formula & symmetry & system & method & remark & result & expt. \\
\hline
MgGe2ZrO5 & P3m1 & - & r2SCAN+rVV10 & - & lattice constant a 3.206 Å; density 4.164 g/cm³; mean distance to the nearest neighbour 2.018 Å; shortest distance from Ge to its first shell of neighbours 2.045 Å; longest distance from Ge to its first shell of neighbours 2.047 Å & - \\
IrCu₂Al₆ & P2/m & at 12 GPa & DFT-r2SCAN & - & lattice constant a 4.930 Å; lattice constant b 4.080 Å; lattice constant c 6.730 Å; density 5.919 g/cm³; mean distance to the nearest neighbour 2.429 Å; shortest distance from Al to its first shell of neighbours 2.395 Å & - \\
Hf₂VPtSi₄ & Pm & +2% [100] uniaxial strain & DFT-r2SCAN & - & volume 16.0 Å³/atom & - \\
PbZnSeTe & P3m1 & - & DFT-PBE & - & volume 34.6 Å³/atom & - \\
NbWS₂Se₂ & - & free-standing 2D crystal, uniaxial strain ε_xx = +0.5%, x ∥ shortest lattice vector & DFT-PBEsol & - & density of states within about 0.2 eV of the Fermi level 0.520 states/eV per atom; energy relative to the unstrained cell 0.243 meV/atom; uniaxial stress, positive in tension 0.557 N/m & - \\
MnIn₂TiO₆ & P6̄m2 & - & DFT (LDA) & doubtful: the average over energy may be far from the value at the Fermi level itself, and can even change the other way & density of states within about 0.2 eV of the Fermi level 0.343 states/eV per atom; spin polarisation near the Fermi level -16.46 % & - \\
Pb₇SSe₃Te₃ & Cm & applied [100]–[010] shear of +4.5% & GFN1-xTB (tight binding) & doubtful: the cells may differ in a second way, such as a distortion that only some of them made, so their differences needn't come from the stated change & energy relative to the unstrained cell -9.649 meV/atom; shear stress 0.275 GPa & - \\
Hf5Zr2N7 & C2/m & - & DFT-r2SCAN & - & volume 11.7 Å³/atom & - \\
Mg2CdZnO4 & P3m1 & P3m1 order with 20% unlike pairs & DFT-PBE & - & energy relative to the P3m1 order with 40% unlike pairs 3.698 meV/atom & - \\
NaVO2 & C2/m & - & DFT-PBEsol & - & lattice constant a 5.074 Å; lattice constant b 2.906 Å; lattice constant c 5.700 Å; density 4.393 g/cm³; mean distance to the nearest neighbour 2.087 Å; β of the conventional cell 107.7 ° & a = 5.222, b = 2.975, c = 5.649 Å (powder, 20 K, diffraction, on the paper's own axes) \\
ordered Mg₀.₇₅Zn₀.₂₅O & C2/m & C2/m site ordering, fraction of unlike pairs = 46% & MACE-MPA-0 (machine-learned potential) & - & energy relative to the C2/m order with 42% unlike pairs -1.903 meV/atom & - \\
ordered Cd₀.₈₇₅Mg₀.₁₂₅Se & P3m1 & - & HSE06@PBE & - & theoretical band gap 1.51 eV & - \\
NaMg₄LaBi₄ & P2/m & - & HSE06@PBE & - & theoretical smallest direct gap 0.805 eV & - \\
GaP & - & - & DFT-r2SCAN & - & volume 20.6 Å³/atom & volume 20.24 Å³/atom (diffraction) \\
InS & P6₃/mmc & - & PET-OMAD-S+D3(BJ) (machine-learned potential) & - & energy of formation -0.59 eV/atom & InS (Pnnm): formation enthalpy -138.1 kJ/mol, or -0.7157 eV/atom (298.15 K) \\
TaRuCoAl & P4mm & - & DFT-PBE & - & volume 14.1 Å³/atom & - \\